Simulation summary

optB88-vdW run on WAu (space group Pm-3m), (110) surface plane, 4.5 Å film (remark: doubtful: it includes the strain energy of another functional's geometry) finished: E_surf = 1.46 J/m²
DFT (r2SCAN) run on Y2Pt3Cu (space group P63/mmc), Zr incorporated on the Y sublattice, 1 in 12 finished: DOS within ~0.4 eV of E_F = 0.427 states/eV per atom
DFT (PBEsol) run on Li3Tl (space group Fm-3m), neutral Li vacancy (next to 4 Li and 4 Tl), 32-atom cell, Li-rich finished: defect formation enthalpy ΔH_f = 0.99 eV
BEEF-vdW run on gersdorffite-Pca21 (nickel sulfarsenide), (010) surface plane, 11.2 Å film finished: work function Φ = 5.07 eV
MS1 run on Zr6GaBi2 (space group P-62m) finished: DOS within ~0.4 eV of E_F = 0.462 states/eV per atom
PET-OMat-S (machine-learned potential) run on IrPd2Sn4 (space group R-3m) finished: Voigt–Reuss–Hill shear modulus = 29.56 GPa, E_Hill = 80.16 GPa, C11 = 127.2 GPa, C12 = 92.86 GPa, C13 = 62.19 GPa, C33 = 145.5 GPa
DFT (r2SCAN) run on Sr2Mg5Si3 (space group P4mm), neutral missing Si atom (site 2 of 3), 30-atom cell finished: largest host-atom relaxation distance = 0.089 angstrom
DFT (r2SCAN) run on BaAg2Al2 (space group I4/mmm), neutral missing Ba atom, 25-atom cell finished: average displacement of first-nearest-neighbor atoms away from the defect site = -0.009 angstrom, largest host-atom relaxation distance = 0.052 angstrom
DFT (r2SCAN) run on Ta2CrS5Se (space group Cm), Bi incorporated on the Se sublattice, 1 in 4 (remark: doubtful: the average over energy may be far from the value at the Fermi level itself, and can even change the other way) finished: DOS spin polarization near E_F = -69.22 %
MACE-MPA-0 (machine-learned potential) run on HfPdSi (space group P21/m) finished: atomic volume = 16.2 Å³ per atom [experiment: HfPdSi (Pnma): volume 16.05 Å³/atom (diffraction)]
DFT (r2SCAN) run on NbW (space group Cmmm), (010) surface plane, 9.1 Å film finished: work function Φ = 4.68 eV
DFT (r2SCAN) run on Y2GaTe (space group C2/c), Al substituting for Ga, 1 in 10 finished: DOS within ~0.4 eV of E_F = 0.546 states/eV per atom
r²SCAN+SOC run on Zr2Ti3C5 (space group R-3m) finished: DOS within ~0.4 eV of E_F = 0.143 states/eV per atom
hybrid DFT (HSE06) run on RhMnSe4 (space group P2/m), freestanding sheet, 1 layer finished: calculated E_gap = 0.00 eV
r²SCAN+rVV10 run on Sn2GeSi (space group P21/m), (001) surface, 14.0 Å film, hydrogen-capped finished: CBM depth below vacuum = 3.99 eV
DFT (LDA) run on Pb2SnSe2Te (space group P-3m1), Cl incorporated on the Te sublattice, 1 in 4 (remark: doubtful: it includes the strain energy of another functional's geometry) finished: energy of substitution = -0.84 eV